DFT results

| formula | symmetry | system | experimental value | functional | remark | result |
|---|---|---|---|---|---|---|
| K2OsCOBr5 | No. 62 | - | - | r2SCAN+rVV10 | - | absolute value of eQV_zz/h at the oxygen nucleus 0.278 MHz; maximum oxygen nuclear quadrupole resonance (NQR) frequency 0.078 MHz |
| CaAuScTe3 | P21/m | 197Au Mössbauer spectrum | - | r2SCAN+rVV10 | - | ΔEQ(Au) 1.24 mm/s; gold electric field gradient (Vzz) 11.0 ×10²¹ V/m²; η of the EFG at Au 0.63 |
| orthorhombic ZnSb | - | - | formation enthalpy = -14 kJ/mol (orthorhombic Pbca) | rev-vdW-DF2 | - | formation enthalpy -0.02 eV per atom |
| AuPuF6 | No. 2 | - | - | r²SCAN | - | me* (DOS) 14 mₑ; effective DOS Nc (T = 300 K) 1.4e+21 cm^-3; energy separation to the next conduction band of the same spin 0.27 eV; hole mass 9.4 mₑ; hole density-of-states effective mass 7.3 mₑ; effective valence band density of states (300 K) 4.9e+20 cm^-3 |
| Tl2VCl6 | I4/mmm | - | - | HSE06 | - | largest unsigned sphere-projected magnetic moment among vanadium sites 0.95 μB |
| FeCoNi6 | No. 123 | - | - | r2SCAN+SOC | - | magnetic anisotropy energy density -0.48 MJ/m³; magnetic anisotropy ΔE -0.032 meV per magnetic atom |
| KTlO2 | No. 166 | Tl_K defect, growth conditions giving the lowest defect formation energy | - | r2SCAN with HSE06 band edges | further charges may be stable | energy of formation for net charge 0 with the electron chemical potential at the VBM 0.15 eV |
| ZrCl3 | No. 193 | - | ZrCl3 (phase not stated): formation enthalpy = -179 kcal/mol (single crystal, 298.15 K) | LAK | - | formation enthalpy -2.14 eV per atom |